DFT results

| crystal | symmetry | case | observed | functional | remark | result |
|---|---|---|---|---|---|---|
| Zr3Ti6CN2 | C2/m, No. 12 | - | - | PBEsol | - | longitudinal wave velocity of the polycrystalline aggregate 6.782 km/s; aggregate shear-wave velocity VS 3.893 km/s; elastic-constant Debye temperature TD 522.7 K |
| SrCaBr2 | R-3m | +3% uniaxial strain along [1-100], other dimensions held | - | r2SCAN | without LO-TO splitting | highest optical phonon frequency at Γ 147 cm-1 |
| ZnCdAs2P2 | P1, No. 1 | - | - | r2SCAN | - | V/N 21.8 Å³ per atom |
| B1 ZnO | - | - | ZnO (P63mc): volume = 11.90 Å³/atom (298 K, diffraction) | r2SCAN+D3(BJ)+SOC | - | V/N 9.6 Å³ per atom |
| TaNb3V4Al4 | Pmm2, No. 25 | under biaxial strain of +1% in the (001) plane, other dimensions fixed | - | r2SCAN | without LO-TO splitting | highest optical phonon frequency at Γ 504 cm-1 |
| TaW4 | R-3m, No. 166 | under biaxial strain of +1% in the (11-20) plane | - | r2SCAN | - | length of lattice vector a 4.535 Å; lattice parameter c 13.96 Å; crystal density 18.53 g cm⁻³; avg. NN distance rNN 2.745 Å; minimum distance from Ta to its nearest neighbors 2.762 Å; first-shell Ta bond distance (max.) 2.819 Å |
| wurtzite InP | P63mc | -0.75% uniaxial strain along [1-100] | unstrained InP (zincblende, F-43m): highest zone-centre phonon = 308.2 cm⁻¹ (4.2 K, quoted from earlier work) | PBEsol | without LO-TO splitting | highest optical phonon frequency at Γ 327 cm-1 |
| KGaSe2 | I-42d, No. 122 | - | - | LDA | - | V/N 27.1 Å³ per atom |
| orthorhombic GeTe | - | under biaxial strain of +1% in the (001) plane | unstrained GeTe (Fm-3m): volume = 27.27 Å³/atom (diffraction) | r2SCAN+rVV10 | - | V/N 27.5 Å³ per atom |
| Sn4SeTe3 | Pmmm, No. 47 | - | - | MACE-MPA-0 (machine-learned potential) | - | formation enthalpy -0.33 eV atom⁻¹ |
| Sn3SeS5 | P3m1, No. 156 | under biaxial strain of +1.5% in the (0001) plane | - | r2SCAN+D3(BJ) | - | calculated minimum vertical band gap 1.647 eV |
| Sn2F3Cl | Cmcm, No. 63 | - | - | r2SCAN+SOC | - | formation enthalpy -2.07 eV atom⁻¹ |
| Ti4CuAg | Cmmm, No. 65 | - | - | EAM (force field) | doubtful: it relaxed to a cell whose proportions differ from the given one's by over 8% | V/N 17.0 Å³ per atom |
| CaZnGa3 | I-4m2 | - | - | MS2 | - | V/N 18.7 Å³ per atom |
| LuVS4 | C2/c, No. 15 | - | - | PBEsol | - | V/N 18.7 Å³ per atom |
| SrPd2SiAs | I4mm | - | - | r2SCAN | - | length of lattice vector a 4.323 Å; lattice parameter c 10.17 Å; crystal density 7.051 g cm⁻³; avg. NN distance rNN 2.611 Å |